DFT results

[DFT (LDA)] Mg3YTe4 (space group Cmmm, no. 65), +3% biaxial strain in the (001) plane: volume per atom = 27 Å^3/atom
[SevenNet-0 (machine-learned potential)] NaSc2BiO6 (space group R3): volume per atom = 13 Å^3/atom
[DFT-r2SCAN] TaAlSi (space group P2_1/m, no. 11), +0.75% biaxial strain in the (010) plane: volume per atom = 15 Å^3/atom
[DFT-PBEsol] LuTaO4 (space group I4_1/a, no. 88): volume per atom = 12 Å^3/atom; vs experimental value: LuTaO4 (P2/c): volume 11.92 Å³/atom (diffraction)